Computed values

* HfSiO$_4$ (Cmmm), external pressure of 6 GPa: SevenNet-0 (machine-learned potential) atomic volume 10.1 A^3/atom [experiment: HfSiO4 (I41/amd) at ambient pressure: volume 10.73 Å³/atom (diffraction)]
* TaAl (R-3m): r2SCAN meta-GGA density of electronic states g(E) within roughly 0.2 eV on either side of the Fermi level 0.579 states/eV per atom, mean magnitude of the group velocity on the Fermi surface 5.020 10⁵ m/s
* TaMoO$_4$ (P2$_1$/c): DFT (PBE) (remark: doubtful: it includes the strain energy of another functional's geometry) formation energy from the elements -2.09 eV/atom
* scheelite-type AgTcO4 (I41/a), +3% uniaxial strain along [001]: r2SCAN meta-GGA electron band mass 1.32 m0
* K2NiF4-type Ba$_2$PbO$_4$: r2SCAN meta-GGA theoretical smallest direct gap 2.236 eV
* Mo$_2$S$_3$Se (P3m1): optB88-vdW atomic volume 18.9 A^3/atom
* GeSi$_7$ (R3m), (0001)-plane biaxial strain: -1%: Tersoff (force field) atomic volume 20.0 A^3/atom
* NaV$_5$Nb$_4$O$_{18}$ (Cm): r2SCAN meta-GGA largest local spin magnetic moment μ$_{spin}$ 1.820 μB
* Ba$_3$Ti$_2$SnO$_9$ (Cmmm), (001)-plane biaxial strain: +1%: MACE-MPA-0 (machine-learned potential) atomic volume 13.7 A^3/atom
* Al4P3As (Pm), +1.5% biaxial strain in the (100) plane, other dimensions held: WC theoretical energy band gap 1.36 eV
* B3 MgO: GW (G0W0@PBE) theoretical energy band gap 5.82 eV [experiment: MgO (Fm-3m): band gap 7.8 eV (direct)]
* WMo$_3$Se$_3$Te$_5$ (P3m1): rev-vdW-DF2 atomic volume 23.5 A^3/atom
* HfFeAs (Pnma): DFT (PBE) net magnetization 0.00 μ_B/atom
* defect chalcopyrite ZnIn$_2$Te$_4$, external pressure of 3 GPa: PBE+D3(BJ) orientationally averaged effective hole mass (harmonic average) 0.162 m0
* LuVCd (I4mm): DFT-LDA (remark: not the ground state) density of electronic states g(E) within roughly 0.2 eV on either side of the Fermi level 1.463 states/eV per atom, mean magnitude of the group velocity on the Fermi surface 1.723 10⁵ m/s, spin polarisation in the vicinity of the Fermi level 8.70 %, largest local spin magnetic moment μ$_{spin}$ 2.084 μB
* CdBr$_2$, two-dimensional crystal, at the lattice parameters of CdCl$_2$: DFT (PBEsol) conduction band minimum below the vacuum level 3.58 eV
* CaLa$_2$SnO$_6$ (P2$_1$/c): DFT (PBE) atomic volume 14.9 A^3/atom
* rock-salt NbC (Fm-3m), at 1.5 GPa: DFT (PBEsol) atomic volume 10.9 A^3/atom [experiment: NbC (Fm-3m) at ambient pressure: volume 11.16 Å³/atom (diffraction)]
* Ga$_6$AlInP$_8$ (Pm), uniaxially strained by +0.8% along [010]: CHGNet 0.3.0+D3(BJ) (machine-learned potential) atomic volume 20.7 A^3/atom
* BeCdO$_2$ (P3m1): HSE06 hybrid DFT theoretical energy band gap 0.55 eV
* TaMo$_3$S$_8$ (Imm2), (010)-plane biaxial strain: -0.75%: GFN1-xTB (tight binding) (remark: doubtful: it relaxed to a cell whose proportions differ from the given one's by over 8%) density of electronic states g(E) within roughly 0.4 eV on either side of the Fermi level 0.333 states/eV per atom, E$_{strain}$ 1.087 meV atom⁻¹, half-trace of the in-plane stress tensor (compression negative) -1.479 GPa
* InGa$_3$As$_4$ (Amm2): GFN1-xTB (tight binding) (remark: without LO-TO splitting) highest-frequency Γ mode without LO–TO splitting 235 cm-1
* marcasite-type OsSb$_2$: DFT (PBE) formation energy from the elements -0.01 eV/atom [experiment: formation enthalpy -22.2 kJ/mol (powder, high-temperature direct synthesis calorimetry)]
* Ba$_2$ZrTiO$_6$ (P4mm): DFT (PBEsol) (remark: doubtful: the cell may not be fully relaxed) structural energy difference relative to the P4/mmm form 0.12 meV atom⁻¹
* In4Ga4SSe7 (Pm): PET-MAD-S 1.6+D3(BJ) (machine-learned potential) (remark: without LO-TO splitting) highest-frequency Γ mode without LO–TO splitting 303 cm-1
* HgSnSeTe (P$\bar{6}$m2): PBE0 (remark: doubtful: the run may have ended in a false, metastable or unconverged electronic or spin state) theoretical smallest direct gap 0.555 eV
* Cd5Zn3Te8 (Cm): PBE+D3 electron band mass 0.07 m0
* CsN$_2$ (I4/mmm), at the lattice parameters of CsO$_2$: DFT (PBEsol) density of electronic states g(E) within roughly 0.2 eV on either side of the Fermi level 0.564 states/eV per atom, mean magnitude of the group velocity on the Fermi surface 4.210 10⁵ m/s
* CsCl-type TiRu: PET-OMAD-S (machine-learned potential) (remark: without LO-TO splitting) highest-frequency Γ mode without LO–TO splitting 215 cm-1
* SnGe3O8 (Immm), +1.6% uniaxial strain along [010]: PBE+D3(BJ) orientationally averaged effective hole mass (harmonic average) 1.374 m0
* AlCNi$_3$ (Pm$\bar{3}$m), uniaxially strained by +1.5% along [110]: PET-OMAD-S (machine-learned potential) E$_{strain}$ 1.200 meV atom⁻¹, tension-positive uniaxial stress 2.497 GPa
* TiSeTe, sheet: r2SCAN meta-GGA (remark: doubtful) vacuum work function 4.95 eV